Simulation summary

RbCmS$_2$ [P6$_3$/mmc, hexagonal]
functional: r²SCAN+rVV10
volume: 28 Å^3/atom

Pr$_2$CN$_3$Br [Cmmm, orthorhombic]
functional: r2SCAN
volume: 18 Å^3/atom

Gd$_2$NaF$_7$ [R$\bar{3}$m, rhombohedral]
functional: r2SCAN
volume: 15 Å^3/atom

Cs2AgAuTe2 [P-6m2]
functional: r²SCAN+rVV10
volume: 36 Å^3/atom

AlNi$_{12}$VTi$_2$ [P$\bar{6}$m2, hexagonal]
functional: r2SCAN
volume: 11 Å^3/atom

3R-silver chromium dioxide
functional: r²SCAN+U
volume: 12 Å^3/atom
measured: volume = 11.90 Å³/atom (diffraction)

Hf$_8$ON$_2$ [C2/m, monoclinic]
functional: r2SCAN
volume: 17 Å^3/atom

Cs7TaP4 [Pmn2_1]
functional: r²SCAN+rVV10
volume: 38 Å^3/atom